First-principles data

monoclinic Au₅Cu₃Sn₈ in P2/m, +2% uniaxial deformation along [001], cell otherwise fixed / vdW-DF2 / density of states within about 0.4 eV of the Fermi level: 0.456 states/eV per atom
wurtzite MgO in P63mc, -2.4% uniaxial strain along [1-100] / DFT-PBEsol / lowest optical phonon at the zone centre (negative if imaginary): 178.6 cm⁻¹
cubic Sr₂NiReO₆ in Fm3̄m / DFT-PBE / volume: 12.6 Å³/atom; vs experimental value: Sr2NiReO6 (I4/m): volume 12.17 Å³/atom (diffraction)
cubic perovskite sodium tantalate, +3% uniaxial deformation along [001], cell otherwise fixed / DFT-PBE / mean distance to the nearest neighbour: 2.168 Å / shortest distance from Na to its first shell of neighbours: 2.816 Å / longest distance from Na to its first shell of neighbours: 2.859 Å
tetragonal Mn₂AuZn in P4/mmm, +2.25% uniaxial deformation along [110], cell otherwise fixed / SevenNet-0 (machine-learned potential) (remark: not the ground state) / energy relative to the unstrained cell: 3.195 meV/atom / uniaxial stress, positive in tension: 2.828 GPa
rhombohedral ordered Cs₀.₅Li₀.₅Cl₀.₅Br₀.₅ in R3m / PET-OMat-S+D3(BJ) (machine-learned potential) / elastic constant C11: 4.02 GPa / elastic constant C12: 31.87 GPa / elastic constant C13: 15.00 GPa / elastic constant C33: 47.06 GPa / elastic constant C44: 8.27 GPa
ZrSn₃S₈, two-dimensional structure, uniaxial ΔL/L0 = -0.75% along the in-plane direction orthogonal to a shortest lattice vector / DFT (r2SCAN) / ionization energy: 6.98 eV
HfV3O8 in Immm / PET-OMat-S (machine-learned potential) / lowest optical phonon at the zone centre (negative if imaginary): 76.22 cm⁻¹